Simulation summary

[PBE] B2 Co6 Pb5 (space group P-62m): maximum local spin moment = 0.000 μ_B
[MACE-MPA-0 (machine-learned potential)] In2Ga3Sb5 (space group R3m) (remark: without LO-TO splitting): highest-frequency Γ mode without LO–TO splitting = 195 cm^-1
[PET-OMat-S (machine-learned potential)] Ge2 La1 Ni2 (space group I4/mmm), +1% uniaxial strain along [001], other dimensions held (remark: without LO-TO splitting): highest-frequency Γ mode without LO–TO splitting = 230 cm^-1
[WC] ordered Mg0.5Zn0.5O (space group R-3m): GH = 94.68 GPa, isotropic Young's modulus in the Voigt–Reuss–Hill (VRH) scheme = 239.0 GPa, relative energy E_rel (reference: Pmn21 structure) = -118.8 meV/atom
[GLLB-SC] Ge2SSe (space group P21/m), +1.5% uniaxial strain along [010]: directionally averaged hole effective mass (harmonic mean) = 0.511 mₑ
[r2SCAN] Cl2 Cu1 Li1 (space group R-3m), at 9 GPa: directionally averaged hole effective mass (harmonic mean) = 1.474 mₑ
[PBE] TaGeSi (space group P3212), -1% biaxial strain in the (11-20) plane: theoretical bandgap = 0.00 eV; vs observed: unstrained TaGeSi (phase not stated): band gap 0 eV (metallic, no gap)
[PBE] Ni1 Pt2 Si4 Ti1 (space group Pm): density of states N(E) averaged over approximately EF ± 0.2 eV = 0.578 states/eV per atom
[LDA] GaAl3N4 (space group P-43m), at 4 GPa: theoretical min. direct gap = 3.420 eV; vs observed: Al0.75Ga0.25N (alloy, wurtzite, P63mc): band gap 5.25 eV (film, 300 K, deep-UV photoluminescence)
[PBE] Ba1 O2 Sn1 (space group R3m): crystallographic density Dx = 5.472 g cm⁻³, average nearest-neighbor distance = 2.277 Å, a = 4.217 Å, c-axis length = 17.02 Å, average Sn-site bond length (4 nearest neighbors) = 2.337 Å
[PBE] C, nanosheet, -2.4% biaxial strain in its plane (remark: doubtful): vacuum work function = 4.02 eV
[MEAM (force field)] Co3 Fe2 Ni3 (space group P-4m2), +0.5% biaxial strain in the (001) plane: strain energy = 0.454 meV/atom, mean in-plane normal stress in the tension-positive convention = 1.275 GPa
[EAM (force field)] Co1 Cu1 Ni2 (space group C2/m), +2% biaxial strain in the (001) plane: strain energy = 6.346 meV/atom, mean in-plane normal stress in the tension-positive convention = 4.293 GPa
[LDA] Cu, +2.4% uniaxial strain along [111]: theoretical bandgap = 0.00 eV; vs observed: unstrained Cu (Fm-3m): band gap 0 eV (a metal, no gap)
[PBE] beta-quartz GeO2 (space group P6222): theoretical min. direct gap = 3.318 eV; vs observed: GeO2 (rutile, P42/mnm): band gap 4.6 eV (single crystal, spectroscopic ellipsometry)
[PBE] In4GaAlN6 (space group P3m1), +1% uniaxial strain along [11-20]: directionally averaged hole effective mass (harmonic mean) = 0.172 mₑ
[PET-OMAD-S (machine-learned potential)] C-type Y2O3, -2% biaxial strain in the (001) plane: cell volume per atom = 14.3 Å³ per atom; vs observed: unstrained Y2O3 (Ia-3): volume 14.89 Å³/atom (diffraction)
[MACE-MPA-0+D3(BJ) (machine-learned potential)] ordered Mg0.6Cd0.4O (space group Immm), +2% biaxial strain in the (001) plane: cell volume per atom = 11.2 Å³ per atom
[LDA] Ge2 In1 Sb1 Te5 (space group P3m1): density of states N(E) averaged over approximately EF ± 0.4 eV = 0.283 states/eV per atom
[PBEsol] CrReO6 (space group P4/mmm): electronic density of states at the Fermi level N(EF) = 0.304 states/eV per atom
[r2SCAN] hexagonal YAlO3: theoretical bandgap = 4.37 eV
[PBEsol] MoCo3Ge4 (space group R3): cell volume per atom = 13.0 Å³ per atom
[EAM (force field)] CuNiAl3 (space group P3m1): bulk elastic modulus = 88 GPa
[PBEsol] Cr3Si-type Ta3Si: density of states N(E) averaged over approximately EF ± 0.2 eV = 1.044 states/eV per atom
[r2SCAN] calcite-type SrCO3 (space group R-3c): cell volume per atom = 14.5 Å³ per atom; vs observed: SrCO3 (Pnma): volume 12.95 Å³/atom (diffraction)
[PBE] ordered WSe1.5S0.5, nanosheet: a = 6.568 Å, b-axis length = 11.38 Å, average nearest-neighbor distance = 2.481 Å, thickness d from the bottommost to the topmost atom = 3.445 Å, min. W–1NN distance = 2.414 Å, longest center-to-vertex distance in the W coordination polyhedron = 2.554 Å
[LDA] Hf1 N2 V1 W2 (space group P4mm): cell volume per atom = 11.7 Å³ per atom
[PBEsol] Al1 Ga1 O3 (space group Pmn21): electron band mass = 0.39 mₑ
[r2SCAN] PbSrNb2O6 (space group P4/mmm), -2.4% biaxial strain in the (001) plane: strain perpendicular to the (001) plane = 1.682 %
[PBE] Cd1 Te3 Zn2 (space group I-4m2), +3% shear strain between [001] and [110]: strain energy = 2.170 meV/atom, σ_shear = 0.733 GPa
[Stillinger-Weber (force field)] ordered Hg0.25Zn0.75S (space group P3m1), -0.75% biaxial strain in the (0001) plane: cell volume per atom = 20.9 Å³ per atom
[r2SCAN] Ti1 W3 (space group Ama2): cell volume per atom = 16.2 Å³ per atom